Computed values

rock-salt LiCl by optB88-vdW => atomic volume 17.0 Å³ per atom; vs experiment: volume 17.00 Å³/atom (diffraction)
In3N2P in P3m1 by PBEsol (remark: doubtful) => bulk resistivity at room temperature 47.2 uOhm cm
NbMo3 in P4/mmm by PET-MAD-S 1.6 (machine-learned potential) (remark: without LO-TO splitting) => highest Γ-point phonon frequency 228 cm^-1
rock-salt CaS in Fm-3m, +1.2% uniaxial strain along [001] by PBEsol => mass density 2.660 g cm⁻³, nearest-neighbor distance averaged over all atoms 2.811 angstrom, shortest bond length from Ca to its first coordination sphere 2.811 angstrom, longest Ca–neighbour distance in the first coordination sphere 2.850 angstrom, mean strain normal to the load axis -0.168 %; vs experiment: unstrained CaS (oldhamite, Fm-3m): density 2.602 g/cm³ (X-ray)